Simulation summary

| crystal | symmetry | system | method | remark | result | measured |
|---|---|---|---|---|---|---|
| MoSe₂ | R3m, no. 160 | lattice fixed to that of MoS₂ | HSE06@PBE | - | computed min. direct gap 2.000 eV | unstrained MoSe2 (2H, P63/mmc): smallest direct gap 1.69 eV (single crystal, 77 K, A exciton series limit, E perpendicular to c, exciton absorption series) |
| Sb₂Se₃ | Pnma, no. 62 | biaxial ε∥ = +2.25%, (100) plane | PET-OMat-S+D3(BJ) (machine-learned potential) | - | atomic volume 27.1 Å³/atom | unstrained Sb2Se3 (Pnma): volume 27.09 Å³/atom (diffraction) |
| ordered Sn₀.₇₅Ge₀.₂₅Se | Pm, no. 6 | biaxial ε∥ = +0.5%, (001) plane | rev-vdW-DF2 | - | computed min. direct gap 0.796 eV | - |
| SnBi₂CaO₆ | R-3, no. 148 | biaxial ε∥ = -0.75%, (0001) plane | MACE-MPA-0+D3(BJ) (machine-learned potential) | - | elastic strain energy 1.198 meV/atom; ⟨σ∥⟩ (tension positive) -1.710 GPa | - |
| L12 LaPd3 | Pm-3m | -3% biaxial strain in the (001) plane, other dimensions held | DFT-PBEsol | doubtful | N(E) within ~0.2 eV of EF 0.230 states/eV per atom | - |
| ordered Cd₀.₂₅Zn₀.₇₅O | - | isolated sheet | HSE06@PBE | - | computed min. direct gap 3.756 eV | - |
| Al3PAsSb | P3m1 | at 6 GPa | DFT-PBE | without LO-TO splitting | top zone-centre optical mode 442 1/cm | - |
| Zr₂HfGeO₈ | P-4m2, no. 115 | - | HSE06@PBE | - | computed min. direct gap 2.444 eV | - |
| Sc₂Ga₅InN₈ | P-42m, no. 111 | - | DFT-PBEsol | - | density 5.512 g/cm³; average nearest-neighbour interatomic distance 1.989 angstrom; cell parameter a 4.627 angstrom; c lattice constant 9.364 angstrom; ⟨d⟩ from the Sc site to its 4 NNs 2.065 angstrom | - |
| WNbTa₂O₈ | P2/m, no. 10 | - | PET-OMAD-S (machine-learned potential) | - | energy per atom referenced to the C2/m atomic arrangement 7.196 meV/atom | - |
| ordered ZnSe₀.₅Te₀.₅ | P2, no. 3 | biaxial ε∥ = +1.2%, (100) plane | MACE-MPA-0 (machine-learned potential) | - | elastic strain energy 2.140 meV/atom; ⟨σ∥⟩ (tension positive) 1.176 GPa | - |
| ordered ZnS₀.₅Se₀.₅ | P-4m2, no. 115 | P-4m2 atomic arrangement with 33% mixed pairs | HSE06@PBE | - | computed band gap Eg 2.73 eV | - |
| WC-type NbN | P-6m2, no. 187 | - | BLYP | - | atomic volume 11.5 Å³/atom | volume 10.44 Å³/atom (diffraction) |
| TiSi6C7 | R3m | -0.75% uniaxial strain along [0001] | DFT-PBEsol | - | harmonic mean of the directional hole effective masses 0.823 m_0; elastic strain energy 0.916 meV/atom; tension-positive uniaxial stress -3.571 GPa | - |
| MnMoO₄ | Cmmm, no. 65 | - | rVV10 | - | computed band gap Eg 0.00 eV | - |
| willemite-II Si₃N₄ | - | biaxial ε∥ = -2%, (001) plane | GFN1-xTB (tight binding) | - | elastic strain energy 7.839 meV/atom; ⟨σ∥⟩ (tension positive) -6.029 GPa | - |
| D022 Al₃Ti | - | biaxial ε∥ = -3%, (001) plane | DFT-PBEsol | - | cell parameter a 3.706 angstrom; c lattice constant 8.661 angstrom; density 3.596 g/cm³; average nearest-neighbour interatomic distance 2.621 angstrom; shortest Al nearest-neighbour distance 2.621 angstrom; maximum first-shell bond length around aluminum 2.850 angstrom | unstrained Al3Ti (tetragonal, I4/mmm): a = 3.848 Å; unstrained Al3Ti (I4/mmm): density 3.4 g/cm³ |
| ZrTiSr₂S₆ | P4/mmm, no. 123 | - | DFT (LDA) | - | computed band gap Eg 0.00 eV | - |
| WMoP2Br2 | P-6m2 | on the lattice of WMoP2I2 | PBE+D3(BJ) | - | average nearest-neighbour interatomic distance 2.553 angstrom; ⟨d⟩ from the Br site to its 3 NNs 2.659 angstrom | - |
| AlBNAs | P-6m2, no. 187 | biaxial ε∥ = -0.5%, (0001) plane | PBE+D3 | doubtful | harmonic mean of the directional hole effective masses 0.219 m_0 | - |
| Ge3Si3N8 | Pm | -2.25% uniaxial strain along [010] | PET-MAD-S 1.6 (machine-learned potential) | - | atomic volume 11.2 Å³/atom | - |
| ZrHfSr₂O₆ | P4/mmm, no. 123 | - | DFT-PBE | doubtful: it includes the strain energy of another functional's geometry | formation enthalpy -3.38 eV per atom | - |
| NbGaBa₂O₆ | Pmm2, no. 25 | - | PET-OMAD-S (machine-learned potential) | doubtful | atomic volume 13.1 Å³/atom | - |
| InGa5P3As3 | Cm | -0.75% biaxial strain in the (001) plane | DFT-PBEsol | - | cell parameter a 14.62 angstrom; lattice constant b 3.935 angstrom; c lattice constant 9.533 angstrom; density 4.917 g/cm³; average nearest-neighbour interatomic distance 2.394 angstrom; shortest P nearest-neighbour distance 2.340 angstrom | - |